Crystal, Symmetry, experiment, Method, Bulk modulus [GPa]
Zn3Al2Se6, #146, -, r²SCAN, 46
Ti8CN7, #225, -, r²SCAN, 293
MgMn2I6, #162, -, r2SCAN+U+rVV10, 19
ZrCuSiAs, #129, -, r²SCAN, 133
BaSi, #63, -, r²SCAN, 35
SnI2Br2, C2/c, -, r2SCAN+rVV10, 8
TlInS2-III, -, -, r²SCAN, 53
Li2Cu2ZrSe4, #12, -, r²SCAN, 47
Y2IrGe2, #12, -, r²SCAN, 106
Sr2HfS4, #55, -, r2SCAN+rVV10, 60
zinc-blende ZnSe, F-43m, "bulk modulus 64.9 GPa (polycrystal, ultrasonic pulse-echo overlap)", r2SCAN+rVV10, 68
MgTiRh, #129, -, r²SCAN, 99
NaCuSe2, #58, -, r²SCAN, 31
ordered NiSn0.5Ge0.5, #57, -, r²SCAN, 130
NaH, #225, bulk modulus 19 GPa (NaCl), r2SCAN+rVV10, 25
ordered Zr0.25Ti0.75N, #166, -, r²SCAN, 282
ZnSiAsP, #9, -, r2SCAN+rVV10, 88
GdMgNi4, #216, -, r²SCAN, 131
Y5Ru2O12, #12, -, r²SCAN, 167
Mg2PdAg, #123, -, r²SCAN, 83
perovskite DyVO3, -, -, r2SCAN+U, 202
Ni5O4(AsO4)2, #2, -, r²SCAN, 113
Nb5S4, #87, -, r²SCAN, 143
Sc2(SeO3)3, #176, -, r²SCAN, 20
NdFeAl4, #51, -, r²SCAN, 88
VMnFe4Si2, #166, -, r²SCAN, 243
Si2C2H3Cl5, #2, -, r²SCAN, 5
Er2Ni2Al, #71, -, r²SCAN, 102
CrVO3, #161, -, r2SCAN+U, 229
CuAsS, #60, -, r²SCAN, 76
TiCoRuGa, #216, -, r²SCAN, 222
CaCuSF, P4/nmm, -, r2SCAN+rVV10, 86